Crystal  Symmetry  Theory  Result  experiment
Ni<sub>2</sub>FeGeO<sub>6</sub>  #1  r²SCAN+U shifted to the HSE06 gap  long-wavelength refractive index 2.44; optical dielectric constant 5.94; optical constant n at 589 nm 3.02; long-wavelength Δn 0.433; birefringence Δn at 589 nm 1.127; direct-transition absorption onset at α = 1 × 10⁴ cm⁻¹ 2.11 eV  -
BaAl<sub>2</sub>Te<sub>4</sub>  #87  r²SCAN+rVV10 shifted to the HSE06 gap  long-wavelength refractive index 2.61; optical dielectric constant 6.80; optical constant n at 589 nm 2.85; long-wavelength Δn 0.128; birefringence Δn at 589 nm 0.176; direct-transition absorption onset at α = 1 × 10⁴ cm⁻¹ 2.94 eV  -
C<sub>15</sub>H<sub>14</sub>BrMnN<sub>2</sub>O<sub>3</sub>S  #2  r²SCAN+rVV10 shifted to the HSE06 gap  long-wavelength refractive index 1.86; optical dielectric constant 3.45; optical constant n at 589 nm 1.92; long-wavelength Δn 0.109; birefringence Δn at 589 nm 0.112; Abbe number V<sub>d</sub> 20  -
TlIrP<sub>2</sub>S<sub>7</sub>  #5  r²SCAN shifted to the HSE06 gap  long-wavelength refractive index 2.48; optical dielectric constant 6.16; optical constant n at 589 nm 2.65; long-wavelength Δn 0.259; birefringence Δn at 589 nm 0.333; Abbe number V<sub>d</sub> 10  -
CaCrO(PO<sub>4</sub>)  #15  r²SCAN+U shifted to the HSE06 gap  long-wavelength refractive index 1.82; optical dielectric constant 3.32; optical constant n at 589 nm 1.85; long-wavelength Δn 0.160; birefringence Δn at 589 nm 0.178; Abbe number V<sub>d</sub> 40  -
Y<sub>2</sub>CrTiO<sub>6</sub>  #14  r²SCAN+U shifted to the HSE06 gap  long-wavelength refractive index 2.15; optical dielectric constant 4.63; optical constant n at 589 nm 2.24; long-wavelength Δn 0.020; birefringence Δn at 589 nm 0.028; direct-transition absorption onset at α = 1 × 10⁴ cm⁻¹ 2.47 eV  -
bismuth niobate (BiNbO<sub>4</sub>)  #88  r²SCAN shifted to the HSE06 gap + SOC  long-wavelength refractive index 2.40; optical dielectric constant 5.77; optical constant n at 589 nm 2.51; long-wavelength Δn 0.113; birefringence Δn at 589 nm 0.141; Abbe number V<sub>d</sub> 18  -
Al7S10  R32  r²SCAN shifted to the HSE06 gap  long-wavelength refractive index 2.13; optical dielectric constant 4.53; optical constant n at 589 nm 2.20; long-wavelength Δn 0.010; birefringence Δn at 589 nm 0.012; Abbe number V<sub>d</sub> 23  -
FeTi(PO<sub>4</sub>)<sub>2</sub>  #1  r²SCAN+U shifted to the HSE06 gap  long-wavelength refractive index 1.93; optical dielectric constant 3.74; optical constant n at 589 nm 1.91; long-wavelength Δn 0.174; birefringence Δn at 589 nm 0.016; direct-transition absorption onset at α = 1 × 10⁴ cm⁻¹ 0.99 eV  -
protoenstatite (magnesium metasilicate)  -  r²SCAN shifted to the HSE06 gap  long-wavelength refractive index 1.61; optical dielectric constant 2.59; optical constant n at 589 nm 1.62; long-wavelength Δn 0.011; birefringence Δn at 589 nm 0.011; Abbe number V<sub>d</sub> 80  size of the birefringence = 0.01 (protoenstatite, at 589 nm); MgSiO3 (Pbca): electronic permittivity = 2.76 (along a, 60 K, polarised infrared reflectance); MgSiO3 (enstatite): refractive index = 1.65 (approximate average index)
V6O7F5  P1  r²SCAN+U shifted to the HSE06 gap  long-wavelength refractive index 2.53; optical dielectric constant 6.41; optical constant n at 589 nm 3.11; long-wavelength Δn 0.210; birefringence Δn at 589 nm 0.466; direct-transition absorption onset at α = 1 × 10⁴ cm⁻¹ 1.68 eV  -
Ag<sub>2</sub>BiScS<sub>4</sub>  #10  r²SCAN shifted to the HSE06 gap  long-wavelength refractive index 3.18; optical dielectric constant 10.1; optical constant n at 589 nm 3.70; long-wavelength Δn 0.293; birefringence Δn at 589 nm 0.562; direct-transition absorption onset at α = 1 × 10⁴ cm⁻¹ 2.42 eV  -